Compound, Space group, Case, Functional, Remark, Result, measured
LaCo2P, Cmmm, spins ferromagnetic, r2SCAN, -, DOS near EF (about ±0.4 eV) 0.673 states/eV per atom; electron spin polarization in an energy window around EF -1.52 %; largest single-site spin moment (m_max) 0.707 Bohr magnetons, -
MnCoZn2, I4/mmm, -, WC, -, DOS near EF (about ±0.2 eV) 0.556 states/eV per atom; ⟨vF⟩ 4.194 10⁵ m/s; electron spin polarization in an energy window around EF -37.73 %; largest single-site spin moment (m_max) 3.164 Bohr magnetons, -
perovskite BiInO3, Pna2_1, -, HSE06, -, photon energy at which the absorption coefficient reaches 10 μm⁻¹ 4.330 eV; reflectivity at 589 nm 15.76 %; RI at 589 nm 2.317; k (589 nm) 0.000; RI at 193 nm 2.251; k (193 nm) 1.486, -
CoAl5, P-62m, -, optB88-vdW, -, DOS near EF (about ±0.2 eV) 0.673 states/eV per atom, -
RbBr, R3m, -, r2SCAN, -, volume per atom 41.5 Å^3/atom, RbBr (Fm-3m): volume 40.65 Å³/atom (diffraction)
K3Ba6Bi2SbO3, C2/m, -, r2SCAN, -, mh* (harmonic average over directions) 0.204 m₀, -
C10H4Br4N2, Cc, P = 4 GPa, rVV10, -, lowest Γ-point phonon frequency excluding acoustic modes (imaginary reported as negative) 47.37 cm-1, -
La4NiPt3Sn2, Cm, -, WC, -, DOS near EF (about ±0.2 eV) 0.708 states/eV per atom, -
Au2CdSiS3Te, Cm, -, PBEsol+D3(BJ), doubtful: it includes the strain energy of another functional's geometry, E_form -0.18 eV/atom, -
Ru2Ge3, R-3c, "biaxial ε∥ = +0.5%, (10-10) plane", HSE06, -, volume per atom 16.8 Å^3/atom, unstrained Ru2Ge3 (Pbcn): volume 14.68 Å³/atom (diffraction)
MnCo2, Fd-3m, -, PBEsol, -, lowest Γ-point phonon frequency excluding acoustic modes (imaginary reported as negative) 145.8 cm-1, -
Nb15Ga, Pm-3m, -, r2SCAN, -, volume per atom 17.8 Å^3/atom, -
In4AsSb3, I-42m, -, HSE06, -, E_form -0.25 eV/atom, -
LiRhSi2, P2_1/m, -, r2SCAN, -, calculated electronic band gap 0.00 eV, -
C4H7BrINS2, Cc, -4.5% [100] uniaxial strain, M08-HX, -, calculated electronic band gap 5.98 eV, -
SrZnTi2N4, P4mm, -, r2SCAN-L, doubtful: the gap is so narrow that the bands may be inverted, mh* (harmonic average over directions) 0.423 m₀, -
Co3Pd, P6_3/mmc, ferromagnetic (0001) planes stacked antiferromagnetically, PBEsol, -, volume per atom 11.5 Å^3/atom, -
Sr2Zr3O8, C2/m, P = 12 GPa, HSE06, -, volume per atom 14.0 Å^3/atom, -
Sr2FeCrSe6, Fm-3m, -, LAK, -, DOS near EF (about ±0.2 eV) 0.529 states/eV per atom; electron spin polarization in an energy window around EF 34.79 %; largest single-site spin moment (m_max) 3.447 Bohr magnetons, -
ZrW2HfC4, C2/m, -, MACE-MPA-0 (machine-learned potential), -, modulus of rigidity (Hill average) 181.3 GPa; Young's modulus E in the Hill approximation 462.2 GPa; ν_VRH 0.275; vL (polycrystal) 6.831 km/s; polycrystalline transverse sound velocity 3.807 km/s; elastic Debye temperature θD 561.2 K, -
BeAl2SiN4, I-42m, -, MS1, -, volume per atom 9.4 Å^3/atom, -
K8NaLi3P4, Imm2, -, WC, -, calculated electronic band gap 0.61 eV, -
CoB2O4, C2/c, parallel magnetic moments, LDA, -, volume per atom 7.4 Å^3/atom, -
chalcopyrite AgInTe2, -, P = 1 GPa, PBEsol, doubtful: the gap is so narrow that the bands may be crossed or inverted, calculated lowest direct bandgap 0.126 eV, "AgInTe2 (I-42d) at ambient pressure: smallest direct gap 1.12 eV (300 K, absorption)"